crystal	symmetry	system	observed	theory	remark	result
Ni4AuCuSn2	R-3m	+4.5% biaxial strain in the (0001) plane	-	r²SCAN	-	D(E) averaged from about 0.2 eV below to about 0.2 eV above EF 0.521 states/eV per atom
CuAl3	P4/mmm	-	-	PET-OMAD-S (machine-learned potential)	-	Hill-averaged shear modulus GH 38.73 GPa; Young's modulus E in the Hill approximation 101.7 GPa; energy per atom referenced to the C2/m structure -47.58 meV/atom; isotropic Poisson ratio (VRH) 0.313; speed of sound (longitudinal, polycrystalline) 5.885 km s⁻¹; transverse sound velocity vt of the polycrystalline aggregate 3.069 km s⁻¹
Mg3Sb2	P-3m1, no. 164	-	-	GGA-PBE	-	calculated minimum direct band gap 1.176 eV
Co5Ge2Si3	C2/m, no. 12	-	-	r²SCAN	doubtful: it relaxed to a cell whose proportions differ from the given one's by over 8%	cell volume per atom 11.2 Å³ per atom
Li2NCl	P-6m2	-	-	GGA-PBE	-	cell length a 3.404 Å; c-axis lattice parameter 10.53 Å; density ρ 1.990 g/cm³; average nearest-neighbor distance 2.132 Å
KAg3Se2	C2/m	+1.6% biaxial strain in the (010) plane	-	GGA-PBE	doubtful	D(E) averaged from about 0.4 eV below to about 0.4 eV above EF 0.052 states/eV per atom
Ag12Sn3Sb	Pmm2	-4.5% uniaxial strain along [100], other dimensions held	-	GGA-PBEsol	-	D(E) averaged from about 0.4 eV below to about 0.4 eV above EF 0.239 states/eV per atom; strain energy per atom 20.10 meV/atom; uniaxial stress (tension positive) -8.363 GPa
Rb3CrBr6	I4/mmm	-	-	LDA+U	-	largest single-site spin moment (m_max) 3.248 μ_B
InAlO3	R3m, no. 160	-	-	GGA-PBEsol	doubtful	D(E) averaged from about 0.2 eV below to about 0.2 eV above EF 0.145 states/eV per atom
V2MnNi	P4/mmm	-	-	SevenNet-l3i5 (machine-learned potential)	-	frequency of the lowest Γ-point optical mode (negative values denote imaginary frequencies) 161.9 cm^-1
In4C3	R-3m, no. 166	-	-	SevenNet-0 (machine-learned potential)	-	compression modulus 134 GPa
Sn3C2Ge	P3m1, no. 156	-	-	LDA	-	cell volume per atom 18.6 Å³ per atom
CsHgMoS4	F-43m	-	-	vdW-DF-cx	doubtful: it includes the strain energy of another functional's geometry	ΔHf -0.41 eV atom⁻¹
CuInSSe	R3m	-	-	PBE+D3(BJ)	doubtful: it includes the strain energy of another functional's geometry	ΔHf -0.35 eV atom⁻¹
LiZnN	F-43m, no. 216	-	volume 9.67 Å³/atom (diffraction)	GGA-PBE	-	cell volume per atom 10.0 Å³ per atom
Pd6ZnBBi	P-6, no. 174	-	-	SevenNet-l3i5 (machine-learned potential)	-	compression modulus 139 GPa